crystal	symmetry	case	functional	remark	result	observed
Hg<sub>2</sub>Zn<sub>4</sub>S<sub>5</sub>Se	R3m, #160	+2% (0001) biaxial strain	DFT-HSE06	-	theoretical smallest direct gap 1.555 eV; strain-induced change in total energy 6.443 meV atom⁻¹; average of the two in-plane principal stresses (tension taken as positive) 2.255 GPa	-
Cd3Al2Te6	R3	-	DFT-r2SCAN	-	theoretical smallest direct gap 1.842 eV	-
MgSnO3	P21/m	-2.4% uniaxial strain along [010]	DFT (LDA)	-	theoretical smallest direct gap 2.493 eV	-
ordered In<sub>1.5</sub>Al<sub>0.5</sub>O<sub>3</sub>	P-6m2, #187	+0.8% [11-20] uniaxial strain	DD-r2SCANH	-	theoretical smallest direct gap 4.046 eV	-
Li<sub>2</sub>CdGeSe<sub>4</sub>	I-42m, #121	-	DFT-HSE06	-	theoretical smallest direct gap 2.124 eV	Li2CdGeSe4 (Pna21): band gap = 2.5 eV (powder, diffuse reflectance)
CsPb<sub>2</sub>F<sub>5</sub>	I4/mmm, #139	+0.8% [100] uniaxial strain	DD-r2SCANH	-	theoretical smallest direct gap 6.436 eV	-
AlB3P2As2	P3m1	+2% biaxial strain in the (0001) plane, other dimensions held	MN15-L	doubtful: the gap is so narrow that the bands may be crossed or inverted	theoretical smallest direct gap 0.781 eV	-
Ge<sub>3</sub>SeTe<sub>2</sub>	Immm, #71	-	DFT-HSE06	-	theoretical smallest direct gap 0.412 eV	-
Sr<sub>3</sub>Sc<sub>2</sub>O<sub>5</sub>S	P4/mmm, #123	-	DFT-HSE06	-	theoretical smallest direct gap 4.690 eV	-
ordered GaSb<sub>0.2</sub>As<sub>0.8</sub>	I-4m2, #119	-	MS-PBEl	-	theoretical smallest direct gap 0.189 eV	-
Hf<sub>3</sub>Sn<sub>2</sub>S<sub>5</sub>Se<sub>5</sub>	P3m1, #156	-	HSE06+D3(BJ)	-	theoretical smallest direct gap 1.936 eV; harmonic mean of the directional hole effective masses 0.281 m0	-
NaLuRuH<sub>6</sub>	F-43m, #216	-	HSEsol+SOC	-	theoretical smallest direct gap 3.934 eV	-